Formula & Space group & System & Method & Remark & Result & lab value \\
\hline
Sn$_4$PbS$_5$ & I4/mmm & - & PET-OMAD-S (machine-learned potential) & - & frequency of the lowest Γ-point optical mode (negative values denote imaginary frequencies) 11.43 cm-1 & - \\
Fe & I4/mmm & +2.4% uniaxial strain along [001] & LDA & doubtful & strain energy 5.645 meV/atom; σ$_{uniaxial}$ (tensile > 0) 7.942 GPa & - \\
AlCl₃ (aluminum chloride) & C2/m & +2.4% equibiaxial strain in (001), other strain components zero & PBE+D3 & - & theoretical minimum direct energy gap 4.997 eV & - \\
SnIn$_8$SiO$_{16}$ & P$\bar{1}$ & at 6 GPa & PBEsol & - & V/N 12.6 Å3/atom & - \\
In$_2$S$_3$ & R$\bar{3}$m & +1.5% biaxial strain in the (0001) plane & PET-OMat-S+D3(BJ) (machine-learned potential) & - & V/N 22.4 Å3/atom & unstrained In2S3 (R-3c): volume 21.83 Å³/atom (diffraction) \\
RbH$_8$ScN$_4$ & P4/n & - & PBEsol & - & theoretical energy gap 3.07 eV & - \\
ordered Ge$_{0.25}$Si$_{0.75}$O$_2$ & Cmmm & +0.8% biaxial strain in the (001) plane & rigid-ion Morse (force field) & - & V/N 8.7 Å3/atom & - \\
TaSc$_2$KO$_6$ & P4mm & - & PBE & - & V/N 13.2 Å3/atom & - \\
W$_6$TaTi & Pmmm & +1.6% biaxial strain in the (001) plane, other dimensions held & r²SCAN & - & theoretical energy gap 0.00 eV & - \\
ordered Ge$_{0.5}$Si$_{2.5}$N$_4$ & I$\bar{4}$ & +1% biaxial strain in the (001) plane & GFN1-xTB (tight binding) & - & V/N 10.8 Å3/atom & - \\
Fe$_3$Mn & P2/m & +2.25% shear strain between [001] and [010] & PBEsol & - & magnetic moment 1.75 Bohr magnetons per atom & - \\
GaAl2BN4 & P3m1 & - & GLLB-SC & - & theoretical energy gap 5.30 eV & - \\